Calculated properties

Calculations on Ti4CN3 in Pmmm (+4.5% biaxial strain in the (001) plane) with GFN1-xTB (tight binding) yield a volume per atom of 10 Å³ per atom.
With EAM (force field), we obtain for CoPtPd2Ni4 in P4mm a volume per atom of 12 Å³ per atom.
With SevenNet-l3i5 (machine-learned potential), we obtain for chalcopyrite cadmium silicon arsenide in I4̄2d a volume per atom of 25 Å³ per atom.
With rev-vdW-DF2, we obtain for GeSnSTe in P4/mmm (at 1 GPa) a volume per atom of 25 Å³ per atom.
Calculations on ZnS (zinc sulphide) in P6₃mc ((112̄0) biaxial strain, ε = +1.6%) with Stillinger-Weber (force field) yield a volume per atom of 20 Å³ per atom. Experiment gives unstrained ZnS (16-layer polytype, P63mc) a volume of 19.78 Å³/atom (diffraction).
Calculations on SiGe in P6₃/mmc with DFT-PBE yield a volume per atom of 18 Å³ per atom.
With DFT-PBE, we obtain for TeO2 in P43212 (+1.6% biaxial strain in the (001) plane) a volume per atom of 16 Å³ per atom. Experimentally, unstrained TeO2 (P41212) has a volume of 14.70 Å³/atom (diffraction).
With SevenNet-l3i5 (machine-learned potential), we obtain for Cs₂SeBr₃I₃ in R3m a volume per atom of 44 Å³ per atom.
Calculations on Li5TaO5 in C2/m with PET-OMAD-S+D3(BJ) (machine-learned potential) yield a volume per atom of 9 Å³ per atom.
Calculations on Mg₃BiPAs₂ in P6̄m2 with PET-MAD-S 1.6 (machine-learned potential) yield a volume per atom of 29 Å³ per atom.
With DFT (LDA), we obtain for In₃As₂Sb in P1 ((010) biaxial strain, ε = +1.5%) a volume per atom of 30 Å³ per atom.
With DFT-PBE, we obtain for Pb₄SiGe₃ in Pm a volume per atom of 32 Å³ per atom.
With MACE-MPA-0+D3(BJ) (machine-learned potential), we obtain for tetradymite-type Sb₂SeTe₂ in R3̄m ((0001) biaxial strain, ε = +0.75%) a volume per atom of 30 Å³ per atom. As measured, unstrained Sb2SeTe2 (R-3m) has a volume of 30.32 Å³/atom (302 K, diffraction).
With MACE-MPA-0+D3(BJ) (machine-learned potential), we obtain for the magnesium zinc oxide Mg₃Zn₂O₅ in R3̄m (uniaxial [0001] strain of -1.5%) a volume per atom of 10 Å³ per atom.
Calculations on BaMn₉Sn₄ intermetallic in I4/mcm with DFT-PBE yield a volume per atom of 18 Å³ per atom.
Calculations on the magnesium cadmium zinc oxide Mg₂CdZn₅O₈ in Cm ((001) biaxial strain, ε = +0.5%) with DFT-PBEsol yield a volume per atom of 12 Å³ per atom.